Computed values

Q: What does LDA give for BaAg2Ga (R-3m, No. 166)?
A: The formation energy is -0.26 eV per atom.

Task: estimate the GGA-PBEsol result for RbTaSe2 (P-6m2, No. 187).
Answer: formation energy -0.91 eV per atom

Q: What does WC give for ReRh2 (Immm)?
A: The formation energy is -0.13 eV per atom.

Task: estimate the HSE result for BeZn2Te3 (P3m1, No. 156) (at p = 2 GPa).
Answer: change in volume -3.552 %

Q: What does M06-SX give for KP3 (I4/mcm)?
A: The calculated band gap is 1.93 eV.

Task: estimate the HSE result for cubic perovskite CsMgCl3 (at p = 2 GPa).
Answer: calculated smallest direct gap 5.969 eV
Experimentally, CsMgCl3 (P63/mmc) at ambient pressure has a band gap of 8.5 eV.

Task: estimate the PET-MAD-S 1.6 (machine-learned potential) result for Y2Au2In (Cmmm, No. 65).
Answer: volume 23.7 Å³ per atom

Q: What does WC give for SrPtGe3 (I4mm, No. 107)?
A: The density of states within about 0.2 eV of the Fermi level is 0.326 states/eV per atom.

Q: What does HSE06+D3 give for ScBrI2 (C2/m, No. 12) (at p = 1.5 GPa)?
A: The calculated band gap is 2.17 eV.

Q: What does r²SCAN give for MgInAlSe4 (I-4, No. 82)?
A: The electron effective mass is 0.23 electron masses.

Task: estimate the GGA-PBEsol result for Ag2SbAlS4 (I-4, No. 82).
Answer: volume 23.4 Å³ per atom

Task: estimate the r²SCAN result for ZnCd3SeS2Te (Cm, No. 8).
Answer: volume 27.0 Å³ per atom

Task: estimate the GGA-PBEsol result for TaW4Ti (Cmm2, No. 35).
Answer: bulk modulus 252 GPa

Task: estimate the GGA-PBEsol result for SrMg3S4 (Cmmm, No. 65).
Answer: electron effective mass 0.34 electron masses

Q: What does optB88-vdW give for KGaGeSe2S2 (C2)?
A: The volume is 27.7 Å³ per atom.

Task: estimate the r²SCAN result for RuB (P63/mmc, No. 194).
Answer: calculated band gap 0.00 eV